Calculated properties

Compound & Symmetry & Case & Method & Remark & Result & observed \\
\hline
Fe$_{6}$Co & C2/m & uniaxial strain ε = -1% along [001] & DFT-PBE & - & net moment 2.30 μB/atom & - \\
GeSi3O8 & C2 & at 16 GPa & DFT (LDA) & - & volume 9.7 Å³/atom & - \\
1T-CrSe$_{2}$ & - & - & DFT (LDA) & - & density of states within about 0.2 eV of the Fermi level 0.657 states/eV per atom; mean Fermi velocity 3.292 10⁵ m/s; spin polarisation near the Fermi level 72.05 %; largest spin moment on one atom 2.418 μB & - \\
hexagonal K$_{3}$Sb & - & - & vdW-DF-cx & - & volume 42.3 Å³/atom & volume = 42.02 Å³/atom (diffraction) \\
HfV4N5 & Immm & on the lattice of HfTi4N5 & DFT (LDA) & - & density of states within about 0.2 eV of the Fermi level 0.745 states/eV per atom & - \\
Sn$_{2}$ZrTiO$_{6}$ & R3m & - & SCAN & doubtful: it includes the strain energy of another functional's geometry & energy relative to the Amm2 structure -26.90 meV/atom & - \\
InGa$_{2}$Sb$_{3}$ & P3m1 & - & PET-OMAD-S+D3(BJ) (machine-learned potential) & without LO-TO splitting & top optical phonon 217 cm-1 & - \\
Co$_{3}$Pd & P$\bar{6}$m2 & - & DFT-PBE & - & Drude plasma energy (along c) 5.315 eV; resistivity times mean free path, ρλ (mean over directions) 7.400 10⁻¹⁶ Ω m²; resistivity times mean free path, ρλ (in the basal plane) 6.964 10⁻¹⁶ Ω m²; resistivity times mean free path, ρλ (along c) 8.459 10⁻¹⁶ Ω m² & - \\